With rMS-RPBEl, we obtain for intermetallic NiAu (P4/nmm, No. 129) (at p = 8 GPa) a calculated bandgap of 0.00 eV.
With LDA, we obtain for ZrSn2S3Se3 (P3m1) (remark: doubtful: the gap is so narrow that the bands may be crossed or inverted) a calculated bandgap of 0.09 eV.
With HSE06, we obtain for HfReSn2S8 (C2/m) a calculated bandgap of 0.00 eV.
Calculations on HfNbSi2C4 (P3m1, No. 156) ((0001) plane strained biaxially by -1.5%) with HSE06 yield a calculated bandgap of 0.00 eV.
Calculations on ZnIn3SbTe4 (P1, No. 1) (using the ZnIn3AsTe4 cell parameters) with HSEsol yield a calculated bandgap of 1.45 eV.
With GW (G0W0 from r2SCAN), we obtain for the palladium calcium fluoride PdCaF6 (R-3, No. 148) a calculated bandgap of 6.12 eV.
Calculations on red copper oxide (P43212, No. 96) with HSE06 yield a calculated bandgap of 1.16 eV. Measurements on Cu2O (phase not stated) find a band gap of 2.0 eV (direct, p-type, approximate value).
Calculations on CTi2 (P-3m1, No. 164) with mBEEF yield a calculated bandgap of 0.00 eV.
With B3LYP+SOC, we obtain for Sr3Se2Te (P-3m1, No. 164) a calculated bandgap of 2.73 eV.
With r2SCAN, we obtain for the scandium aluminum nitride Sc5AlN6 (Pmmm, No. 47) a calculated bandgap of 0.55 eV.
With HSE06, we obtain for K2AlH5 (P4/mmm) a calculated bandgap of 3.29 eV.
With r2SCAN+rVV10, we obtain for SiBiTe3 (P-31m, No. 162) a calculated bandgap of 0.96 eV. As measured, SiBiTe3 (R-3) has a band gap of 0.25 eV (infrared absorption edge).
Calculations on Mg5STe4 (R3m, No. 160) with HLE17 yield a calculated bandgap of 2.78 eV.
With HSE06, we obtain for In3Ga5As8 (P3m1) a calculated bandgap of 0.60 eV.
Calculations on intermetallic Ca2AuGa3 (Cm, No. 8) (uniaxial [001] strain of -1.6%) with HSE06 yield a calculated bandgap of 0.00 eV.
With LDA, we obtain for cubic rhenium(VI) oxide (Pm-3m, No. 221) (at p = 3 GPa) a calculated bandgap of 0.00 eV. When ReO3 (Pm-3m) at ambient pressure is measured, the band gap is 0 eV (a metal, no gap).
With BLYP, we obtain for the lanthanum cobalt nickel oxide La2CoNiO6 (R-3, No. 148) a calculated bandgap of 0.00 eV.
With r2SCAN+rVV10, we obtain for CaCdF2Cl2 (P2/m) a calculated bandgap of 4.31 eV.
With PBEsol, we obtain for Ge5Si (I-4m2) a calculated bandgap of 0.32 eV.
With LDA, we obtain for the potassium yttrium niobium oxide K3YNb2O8 (P-3m1, No. 164) a calculated bandgap of 4.26 eV.
Calculations on intermetallic Pt2AgGa2 (P-3m1, No. 164) with HSE06 yield a calculated bandgap of 0.00 eV.
Calculations on MgS (P42/mnm) with HSE06 yield a calculated bandgap of 4.53 eV.
Calculations on rock-salt CaO (Fm-3m) (+0.8% uniaxial strain along [110]) with TPSSh yield a calculated bandgap of 4.67 eV. Experiment gives unstrained CaO (Fm-3m) a band gap of 7.0 eV.
Calculations on the hafnium indium nitride Hf3InN4 (Pm-3m, No. 221) with BLYP yield a calculated bandgap of 0.00 eV.